triclinic C₁₄H₆Mn₂O₆ in #2, at 3 gigapascals | r2SCAN+D3(BJ) | volume: 10.0 A^3/atom [measured: C14H6Mn2O6 (P-1) at ambient pressure: volume = 12.14 Å³/atom (150 K, diffraction)]
rhombohedral BiCuSn in #166, at 1.5 gigapascals | r2SCAN+SOC | volume: 24.1 A^3/atom
monoclinic Ag₄S₂SiSnTe₄ in #8, uniaxial strain ∥ [010]: +3.6% | HSE06 | volume: 29.0 A^3/atom
tetragonal Al₇As₂P₅ in #119 | MACE-MPA-0+D3(BJ) (machine-learned potential) | volume: 20.8 A^3/atom
HfPd2In in P4/mmm, +0.75% uniaxial strain along [100] | LDA | volume: 17.3 A^3/atom
LuNb2Al4 in I4/mmm | HSEsol | volume: 17.8 A^3/atom
trigonal BaBiMoO₆ in #149 | r2SCAN | volume: 16.7 A^3/atom
monoclinic O₄₉W₁₈, -0.75% biaxial strain parallel to (001) | HSE06 | volume: 12.9 A^3/atom [measured: unstrained O49W18 (P2/m): volume = 13.16 Å³/atom (diffraction)]
trigonal Cu₃Ni₂Pd₄Sn₃ in #156, at 4 gigapascals | r2SCAN | volume: 14.4 A^3/atom
trigonal CGe₆Si in #156 | PET-OMat-S (machine-learned potential) | volume: 20.4 A^3/atom
GeIn2Te4 in I-4 | PBEsol | volume: 35.0 A^3/atom
cubic Be₂Ge in #225 | LDA | volume: 12.4 A^3/atom
monoclinic AgBi₂SnTe₄ in #10, at 2 gigapascals | PBEsol | volume: 28.8 A^3/atom
trigonal Cr₄Mo₃Nb₂ in #164 | r2SCAN | volume: 14.3 A^3/atom
monoclinic NiRu₃W₂ in #8 | r2SCAN+rVV10 | volume: 13.8 A^3/atom
Ag3Cu5 in P2/m, -1.5% biaxial strain in the (001) plane | EAM (force field) | volume: 14.2 A^3/atom